Task: estimate the EAM (force field) result for Ag₅Au₂ intermetallic (C2/m, monoclinic) (-1% biaxial strain in the (100) plane).
Answer: E_strained − E_unstrained 1.401 meV per atom and mean in-plane normal stress in the tension-positive convention -1.330 GPa

Q: What does r2SCAN give for OsBaGeO₆ (P3̄1m, trigonal)?
A: The computed band-gap energy is 0.00 eV.

Task: estimate the r2SCAN result for Nb4Co3Ni3Cu2 (Pm).
Answer: mean atomic volume 12.8 Å^3/atom

Task: estimate the PBEsol result for wolframite-type MgWO4 (P2/c) (+1% biaxial strain in the (001) plane, other dimensions held) (remark: doubtful).
Answer: hole effective mass m_h* harmonically averaged over directions 2.491 m0

Task: estimate the PBEsol result for Pt3Se (Cmcm).
Answer: computed band-gap energy 0.00 eV

Q: What does MACE-MPA-0 (machine-learned potential) give for FeCu₂Al₄ intermetallic (R3̄m, rhombohedral)?
A: The ΔH_f is -0.29 eV per atom.

Q: What does HSE06+D3(BJ) give for C₉H₅N (P1̄, triclinic) (-0.75% biaxial strain in the (001) plane)?
A: The computed band-gap energy is 3.86 eV.

Q: What does r2SCAN give for Al₄N₂AsSb (Pmm2, orthorhombic)?
A: The cell parameter along the b axis is 7.315 angstrom and the unit-cell parameter c is 5.393 angstrom.

Q: What does PBEsol give for HfTa₂Co₃Zn₆ intermetallic (Cmm2, orthorhombic)?
A: The K_0 is 148 GPa.

Q: What does LAK give for the niobium molybdenum oxide Nb₂MoO₆ (P3̄1m, trigonal)?
A: The computed band-gap energy is 0.00 eV.

Task: estimate the LDA result for γ-CuTi-type AgTi (+1.6% uniaxial strain along [110], other dimensions held) (remark: doubtful).
Answer: ⟨v_F⟩ 3.539 10⁵ m/s

Q: What does HSE12s give for Hf₃Pb intermetallic (Cmcm, orthorhombic)?
A: The computed band-gap energy is 0.00 eV.

Task: estimate the PBEsol result for Ba₅Ga₅Al intermetallic (P6̄m2, hexagonal).
Answer: mean atomic volume 30.1 Å^3/atom

Task: estimate the WC result for MgPb4S4Se (R3m) (remark: doubtful: it includes the strain energy of another functional's geometry).
Answer: ΔH_f -0.76 eV per atom

Q: What does r2SCAN give for Ga8N4P2SbAs (Cm)?
A: The density is 5.417 g/cc, the average nearest-neighbor distance ⟨d_NN⟩ is 2.113 angstrom, the lattice parameter along the a axis is 24.15 angstrom, the cell parameter along the b axis is 3.561 angstrom, the unit-cell parameter c is 6.244 angstrom and the angle between the a and c axes of the conventional cell is 95.06 °.

Q: What does B3PW91 give for perovskite thallium manganese trifluoride (+1% uniaxial strain along [001])?
A: The magnetization M is 0.00 μ_B/atom.

Q: What does rVV10 give for InSbS3 (P3m1)?
A: The computed minimum direct band gap is 0.821 eV.

Q: What does SevenNet-l3i5 (machine-learned potential) give for Rh₃Ag₂ intermetallic (R3̄m, rhombohedral)?
A: The K_0 is 162 GPa.

Task: estimate the r2SCAN+D3(BJ) result for CuAl2GeO6 (P-3m1).
Answer: density 4.603 g/cc, average nearest-neighbor distance ⟨d_NN⟩ 1.836 angstrom, lattice parameter along the a axis 2.971 angstrom, unit-cell parameter c 13.51 angstrom and Cu-site bond length averaged over the 6 nearest neighbours 2.049 angstrom

Task: estimate the HSE06 result for LaRhH6 (R-3m).
Answer: lowest zone-center optical phonon frequency (negative if imaginary) 79.01 cm-1

Q: What does r2SCAN give for FeCaOSe (P2₁, monoclinic) (remark: doubtful)?
A: The CBM effective mass is 3.61 m0.

Task: estimate the LDA result for 6H-carborundum.
Answer: mean atomic volume 10.2 Å^3/atom
Experimentally, it has a volume of 10.36 Å³/atom (6-layer polytype, diffraction).

Task: estimate the BEEF-vdW result for sodium cyanide (NaCN) (R3m, rhombohedral).
Answer: CBM effective mass 1.21 m0

Q: What does r2SCAN give for the yttrium gallium lead silicide YGaPbSi (P4/mmm, tetragonal)?
A: The ΔH_f is -0.34 eV per atom.

Q: What does SevenNet-0 (machine-learned potential) give for In₂Sc₆BN (P4/mmm, tetragonal)?
A: The mean atomic volume is 19.2 Å^3/atom.

Task: estimate the rigid-ion Morse (force field) result for ordered Mg₀.₂₅Zn₀.₇₅O (Pm, monoclinic) (+1.5% uniaxial strain along [001]).
Answer: E_strained − E_unstrained 0.796 meV per atom and uniaxial stress σ (positive in tension) 1.464 GPa

Q: What does r2SCAN give for caesium hexafluorocobaltate(IV) (Cs₂CoF₆) (Fm3̄m, cubic)?
A: The maximum local spin moment is 3.451 μ_B.

Task: estimate the MACE-MPA-0 (machine-learned potential) result for ZnScBi intermetallic (P4/nmm, tetragonal) (remark: doubtful: it relaxed to a cell whose proportions differ from the given one's by over 8%).
Answer: K_0 32 GPa

Task: estimate the r2SCAN result for ordered Mg₀.₂₅Zn₀.₇₅S₀.₇₅Te₀.₂₅ (R3m, rhombohedral).
Answer: computed band-gap energy 0.52 eV

Q: What does r2SCAN give for the scandium gallium germanide ScGaGe (Cmcm, orthorhombic)?
A: The ΔH_f is -0.58 eV per atom.

Q: What does r2SCAN give for CuZn₃Hg₂Mg₂S₈ (Pm, monoclinic) (on the lattice of Mg2Hg2Zn3CdS8)?
A: The average nearest-neighbor distance ⟨d_NN⟩ is 2.414 angstrom and the Cu-site bond length averaged over the 4 nearest neighbours is 2.371 angstrom.

Task: estimate the r2SCAN+D3(BJ) result for hexagonal close-packed argon.
Answer: mean atomic volume 37.1 Å^3/atom